Simulation summary

ZrSb (Cmcm, orthorhombic), (010) face, 10.4 Å thick by GGA-PBEsol -> calculated electronic band gap 0.0 eV
Zr₂SSeTe₂ (Pm, monoclinic), sheet, 2-layer by rVV10 -> D(E) averaged from about 0.2 eV below to about 0.2 eV above EF 0.211 states/eV per atom
Mn₂V₂O₇ (P-1, triclinic), neutral missing O atom (4-fold site), 66-atom supercell by r²SCAN -> cell spin magnetic moment 62 μ_B, maximum atom-resolved spin moment 4.206 μ_B
PbCdSn₂Se₄ (P-1, triclinic), neutral antisite Pb on the Se sublattice (next to 2 Cd, 1 Pb and 3 Sn), 32-site supercell, all Δμ = 0 relative to the elemental phases by GAM (remark: doubtful: it includes the strain energy of another functional's geometry) -> formation energy E_f 2.6 eV
SrPdZnGe₂ (I-4m2, tetragonal), (100) face, 8.5 Å thick by GGA-PBEsol -> calculated electronic band gap 0.0 eV
AgAlS₂ (P3m1, trigonal), Te at the S position (4-fold site), 2.78% Te-doped by HSE12 -> calculated largest gap near EF 2.809 eV, calculated occupied-unoccupied gap 2.809 eV [experiment: undoped AgAlS2 (I-42d): band gap = 3.13 eV (single crystal, room-temperature gap)]
Cs2AgCl7 (C2/m), neutral Cl vacancy (4-fold site), 30-atom cell, from the pure elements by HSE (remark: doubtful: it includes the strain energy of another functional's geometry) -> formation energy E_f 0.7 eV
1T-SnS₂, Re at the Sn position, site fraction 1/9 by r2SCAN+rVV10 -> a-axis lattice constant 3.651 Å, lattice constant c 5.924 Å, doped-site bond distance d_avg, averaged over the 6 nearest neighbours 2.431 Å, atomic volume change ΔΩ/Ω0 -1.213 %
Ru2Si (C2/m), (001) surface, 16.2 Å film by HSE (remark: doubtful: it includes the strain energy of another functional's geometry) -> surface energy 2.5 J m-2
delta-MoN (P6₃mc, hexagonal), Sc at the Mo position (site 1 of 2), site fraction 1/16 by LDA (remark: doubtful: it includes the strain energy of another functional's geometry) -> ΔE_sub -2.1 eV
MgPt9Al2 (P4/mmm), neutral Mg-on-Pt antisite (site 2 of 4), 48-atom cell by HSE -> D(E) averaged from about 0.4 eV below to about 0.4 eV above EF 0.462 states/eV per atom
SrScPt₂In (I-4m2, tetragonal), neutral missing Sc atom, 25-site supercell, all Δμ = 0 relative to the elemental phases by HSE (remark: doubtful: it includes the strain energy of another functional's geometry) -> formation energy E_f 2.1 eV
TaNb₃Cr₄B₈ (Cm, monoclinic) by GGA-PBEsol -> atomic volume 10 Å3/atom
CsCeCdSe₃ (Cmcm, orthorhombic), Rb at the Cs position, site fraction 1/6 by HSE12s (remark: doubtful) -> calculated largest gap near EF 3.091 eV, calculated occupied-unoccupied gap 3.091 eV [experiment: undoped CsCeCdSe3 (orthorhombic, Cmcm): band gap = 2.4 eV]
YSc2Ni3 (P4/mmm), (110) surface, 6.8 Å film by r²SCAN (remark: doubtful) -> D(E) averaged from about 0.2 eV below to about 0.2 eV above EF 0.734 states/eV per atom
TlTaF₆ (R-3, rhombohedral), neutral H interstitial, 32-atom supercell by GGA-PBEsol -> cell spin magnetic moment 1 μ_B, maximum atom-resolved spin moment 0.370 μ_B
Rb₂NaAs (P6₃/mmc, hexagonal), (10-10) face, 9.3 Å thick by GGA-PBEsol -> electron affinity χ 2.3 eV
PtCu₂Al (I-4m2, tetragonal), neutral antisite Cu on the Al sublattice, 32-atom supercell by HSE -> D(E) averaged from about 0.4 eV below to about 0.4 eV above EF 0.254 states/eV per atom
LuBiO₄ (P2/c, monoclinic), (010) face, 10.8 Å thick by HSE (remark: doubtful: the cells may differ in a second way, such as a distortion that only some of them made, so their differences needn't come from the stated change) -> IP 8.3 eV
Ca₂Ir₂Al₃ (C2/m, monoclinic) by r²SCAN -> atomic volume 20 Å3/atom
Sc2ZrCoCu2Al3 (Amm2), neutral Zr vacancy, 36-atom cell by GGA-PBEsol -> D(E) averaged from about 0.4 eV below to about 0.4 eV above EF 0.846 states/eV per atom
TiCuAl₄ (I4/mmm, tetragonal) by MACE-MPA-0 (machine-learned potential) -> bulk modulus 91 GPa
YScAu₂Ga₂ (P-3m1, trigonal), (11-20) face, 4.4 Å thick by HISS -> calculated electronic band gap 0.0 eV
Sc₄CrCuC₄ (Cm, monoclinic) by r²SCAN -> atomic volume 14 Å3/atom
Zn₃In₂Se₆ (R3, rhombohedral) by GGA-PBEsol -> heat of formation -0.6 eV per atom
Si₂CGe (C2, monoclinic), (100) face, 12.0 Å thick by r²SCAN -> average nearest-neighbour interatomic distance 1.999 Å, vertical distance between the film's topmost and bottommost nuclei 11.52 Å, minimum distance between any two atoms 1.792 Å
Ca₂MgNi₂O₆ (Amm2, orthorhombic) by BEEF-vdW (remark: doubtful: it includes the strain energy of another functional's geometry) -> heat of formation -1.8 eV per atom
Nb3Ir (Pm-3n), Re substituting for Nb, 1 in 24 by r2SCAN-L -> D(E) averaged from about 0.4 eV below to about 0.4 eV above EF 0.794 states/eV per atom
Pt₃Ge₂Si₂ (P-1, triclinic), Ga at the Ge position, site fraction 1/10 by GGA-PBEsol -> ΔE_sub -0.2 eV
high-pressure Ama2 LiBH₄, neutral missing Li atom, 48-atom supercell by DD-PBE0 (remark: doubtful: the run may have ended in a false, metastable or unconverged electronic or spin state) -> calculated largest gap near EF 6.436 eV, calculated occupied-unoccupied gap 0.000 eV
KTaN₂ (I-42d, tetragonal), (110) face, 4.1 Å thick by GGA-PBEsol -> electron affinity χ 2.8 eV
Rb2KCoH6 (Fm-3m), (110) surface, 11.7 Å film by HISS -> IP 5.2 eV